DFT results

| Crystal | Symmetry | System | Method | Mean atomic volume [Å3/atom] | expt. |
|---|---|---|---|---|---|
| hexagonal K3Bi | P6_3/mmc | under an applied pressure of 4 GPa | PET-OMAD-S+D3(BJ) (machine-learned potential) | 33.1 | K3Bi (P63/mmc) at ambient pressure: volume = 45.17 Å³/atom (diffraction) |
| MnFeCo2Ni | Fmm2 | +2.4% biaxial strain in the (001) plane | GGA-PBEsol | 10.9 | - |